Simulation summary

formula; space group; case; method; remark; result; experimental value
BiMg2TaO6; R3; -; r2SCAN meta-GGA; -; "modulus of elasticity in shear 69 GPa; modulus of elasticity 177 GPa"; -
Rb2In3Re5O20; C2/c; -; r2SCAN meta-GGA; -; bulk modulus K 21 GPa; -
CaSnF6; P42/m; -; r2SCAN meta-GGA; -; electron band mass 0.73 mₑ; -
Th(OH)2F2; P42/mbc; -; HSE06 hybrid DFT; -; calculated bandgap energy 5.97 eV; -
NaNbSe2; P63/mmc; -; r²SCAN+rVV10; -; "modulus of elasticity in shear 46 GPa; modulus of elasticity 113 GPa"; -
orthorhombic RuTe2; -; -; HSE06 hybrid DFT; -; calculated bandgap energy 1.09 eV; RuTe2 (Pa-3): band gap 0.39 eV (single crystal, optical absorption)
TiNb10VB24; P-6m2; -; r2SCAN meta-GGA; -; "maximum magnetic moment on an individual atom 0.70 Bohr magnetons; saturation magnetization 0.00 T; magnitude of the spin polarization at the Fermi level 0.00 %; energy gain of the FM state over the most stable alternative spin configuration -9 meV per magnetic atom"; -
MnAg3Au2; C2/m; -; r2SCAN meta-GGA; -; "maximum magnetic moment on an individual atom 4.34 Bohr magnetons; saturation magnetization 0.00 T; magnitude of the spin polarization at the Fermi level 0.00 %; energy gain of the FM state over the most stable alternative spin configuration -20 meV per magnetic atom"; -
K3DySc2O6; C2/m; -; HSE06 hybrid DFT; 4f levels left out; calculated bandgap energy 5.39 eV; -
LiPbCu15Zn7Sn8S32; P1; -; r²SCANh; -; mean atomic volume 20.3 A^3/atom; -
Ca2BiI; R-3m; -; r²SCAN+rVV10; -; bulk modulus K 27 GPa; -
VW4Ge3 (2 1 1); I4/mcm; -; r2SCAN meta-GGA; -; surface energy per unit area 1.83 J/m²; -
CdSc22TcSe24S24; P1; -; r2SCAN meta-GGA; -; "theoretical density 4.12 g/cm3; signed distance to the hull of all other phases (positive above) 99 meV/atom; cohesive energy (E_coh) 4.74 eV atom⁻¹"; -
Li4CdGe2Te2Se5; Cc; -; r²SCAN+rVV10; -; calculated bandgap energy 1.95 eV; -
Ag2GeS3; Cmc21; -; HSE06 hybrid DFT; -; mean atomic volume 22.7 A^3/atom; volume 22.06 Å³/atom (diffraction)
Ta3GaSi5; C2; -; r2SCAN meta-GGA; -; "modulus of elasticity in shear 147 GPa; modulus of elasticity 349 GPa"; -
ordered CsTe0.75Se0.25; Cmmm; -; r²SCAN+rVV10; -; "theoretical density 4.86 g/cm3; signed distance to the hull of all other phases (positive above) 29 meV/atom; cohesive energy (E_coh) 2.76 eV atom⁻¹"; -
MoTeSe (0 0 1); P21/c; -; r²SCAN+rVV10; -; surface energy per unit area 0.17 J/m²; -
LiBiTeO6; P42nm; (210) surface; band alignment in G0W0 (on r²SCAN's bands); from the mean of two faces 0.4 eV apart; "G0W0 ionization potential of the most stable surface 8.10 eV; EA (G0W0) 6.15 eV"; -
Ti2TaO3; P-62m; -; r2SCAN meta-GGA; -; "modulus of elasticity in shear 109 GPa; modulus of elasticity 281 GPa"; -
Li18CaMg2Hf6Zr6N24; P-3m1; -; r2SCAN meta-GGA; -; mean atomic volume 10.4 A^3/atom; -
Zr8AgAl2Pb4N4; Pmm2; -; r2SCAN meta-GGA; -; mean atomic volume 19.4 A^3/atom; -
Cu3Ag; P4/nmm; -; r2SCAN meta-GGA; -; formation energy 0.06 eV atom⁻¹; -
MgCd4O5; R-3m; -; the study of doping limits (r²SCAN+rVV10, against HSE06's band edges); -; "EF − EV at the p-type doping limit 0.51 eV; E_CBM − E_pin for n-type doping -1.70 eV"; -
rutile TiO2; -; -; r2SCAN meta-GGA; -; mean atomic volume 10.4 A^3/atom; volume 10.41 Å³/atom (diffraction)
Mg5Cd24SnSe30; C2; -; HSEsol; -; mean atomic volume 27.8 A^3/atom; -
CsGaTe2; C2/c; -; r2SCAN meta-GGA; -; "theoretical density 4.52 g/cm3; cohesive energy (E_coh) 2.90 eV atom⁻¹"; -
ordered Hf0.25Ti0.75GeSb; Pmma; -; r2SCAN meta-GGA; -; bulk modulus K 107 GPa; -
Ag2WTe4; I-42m; -; HSE06 with spin-orbit coupling; -; "difference between the direct and fundamental band gaps (HSE06+SOC) 0.31 eV; SOC-induced band gap narrowing (HSE06) 0.13 eV"; -
Na2Ca6Mn8Si15H3O42(BO3); P1; -; r²SCAN+U; -; mean atomic volume 11.5 A^3/atom; -
Ca2Bi12Se21; R-3; (0001) surface; r²SCAN+rVV10; -; E_vac − EF 6.24 eV; -
ThV2O7; P21/m; -; r²SCAN+U; -; formation energy -2.90 eV atom⁻¹; -